With r2SCAN+rVV10, we obtain for Sb2TeI2O15 (R3c) a ρ$_{calc}$ of 6.28 g/cc, an energy relative to competing phases of 32 meV atom⁻¹ and a cohesive energy of 3.49 eV/atom. With r2SCAN, we obtain for NbBeGa$_2$ (I4/mmm) an atomic volume of 14.2 Å3/atom. With DD-RSH-CAM, we obtain for Na2Li2CaP2 (R-3m) a calculated energy band gap of 2.25 eV. Calculations on Zr2PbC (P63/mmc) with r2SCAN yield an atomic volume of 18.7 Å3/atom. Calculations on Y2MgZnPb2 (Immm) (no spin) with r2SCAN yield an E$_{form}$ of -0.51 eV/atom. With r2SCAN+rVV10, we obtain for Zn$_3$In$_2$Se$_6$ (R3) an E$_{form}$ of -0.75 eV/atom. With PBEsol, we obtain for LiPtAl$_2$ (Fm$\bar{3}$m) (wavelength: 800, thickness: 10) a reflectance contrast between polarisations at 800 nm of 0 points. With r2SCAN, we obtain for Ti$_2$MoIr (Fm$\bar{3}$m) an E$_{form}$ of -0.68 eV/atom. With HSE06, we obtain for Zn$_3$ScAlO$_6$ (R3m) a calculated energy band gap of 3.90 eV. Calculations on PbIn2S4 (Pnma) with r2SCAN, averaged at 300 K yield a mean hole effective mass m$_h$* of 1.82 m0. Calculations on Ba3Ga2N4 (Pnna) (temperature: 300) with r2SCAN yield a phonon thermal conductivity κ$_{ph}$ in the direction where it is highest, from the Boltzmann equation with r2SCAN at room temperature of 3.06 W m-1 K-1, an isotope-pure κ$_{ph}$ at room temperature, averaged over directions (BTE, r2SCAN) of 2.01 W m-1 K-1, a four-phonon contribution to the total scattering rate of heat-carrying phonons at room temperature (BTE, r2SCAN) of 7 % and a κ-weighted median phonon MFP (r2SCAN, BTE, 300 K) of 7.4 nm. With r2SCAN+rVV10, we obtain for β-In2Se3 (R-3m) (remark: without LO-TO splitting) a maximum zone-center phonon frequency (no LO-TO splitting) of 208 1/cm. Experimentally, In2Se3 (3-layer polytype, R3m) has a highest zone-centre phonon of 250 cm⁻¹ (295 K, micro-Raman). Calculations on SrH$_2$ (P6$_3$/mmc) with r2SCAN yield a μ$_p$ from AMSET at room temperature and 10¹⁹ holes/cm³ of 255 cm²/Vs. Calculations on LaMnCuGe$_2$ (P4/nmm) with r2SCAN, from the Fermi surface yield a direction-averaged plasma frequency of 2.18 eV. Calculations on Au$_2$GeS$_3$ (Cmc2$_1$) with r2SCAN yield a static dielectric constant ε$_0$ of 8.1. Calculations on BaH$_2$S$_2$ (Cmc2$_1$) with r2SCAN+rVV10 yield a ρ$_{calc}$ of 3.04 g/cc, an energy relative to competing phases of 51 meV atom⁻¹ and a cohesive energy of 3.67 eV/atom. With r2SCAN, we obtain for the silver thulium telluride AgTmTe2 (P-3m1, no. 164) a valence-band deformation potential of 2.1 eV and a fraction of hole scattering due to polar phonons in the pure crystal at room temperature of 93 %. With r2SCAN, we obtain for Cs$_2$Pb$_2$Si$_4$O$_{11}$ (P$\bar{1}$) an atomic volume of 17.8 Å3/atom. With r2SCAN, we obtain for LiRu3Al4 (Pmmm) a magnetic moment per atom of 0.00 Bohr magnetons per atom. Calculations on alpha″-Fe$_8$N with PBE yield a ρ$_{calc}$ of 7.61 g/cc, an energy relative to competing phases of 4 meV atom⁻¹, a cohesive energy of 4.98 eV/atom and a DOS at the Fermi level of 0.66 per eV per atom. In the lab, Fe8N (I4/mmm) shows a density of 7.5 g/cm³ (x-ray density). With r2SCAN+rVV10, we obtain for TaNI (Pmmn) a calculated energy band gap of 0.00 eV. With r2SCAN, we obtain for Li$_4$NBr (R$\bar{3}$m) a ρ$_{calc}$ of 2.45 g/cc and an energy relative to competing phases of 12 meV atom⁻¹. Calculations on RuGa$_2$ (I4/mmm) with r2SCAN+rVV10 yield a magnetic moment per atom of 0.00 Bohr magnetons per atom. With r2SCAN+rVV10, we obtain for CuAl3 (P4/mmm) a magnetic moment per atom of 0.00 Bohr magnetons per atom.